With DFT (PBEsol), we obtain for calcite-type aluminum orthoborate a K_0 of 217 GPa. Experimentally, AlBO3 (R-3c) has a bulk modulus of 207.2 GPa (synchrotron powder XRD in a diamond anvil cell at room temperature).

Calculations on Cr3Si-type AlMo₃ with DFT (r2SCAN) yield a near-Fermi-level density of states (DOS, window half-width ≈ 0.2 eV) of 0.431 states/eV per atom.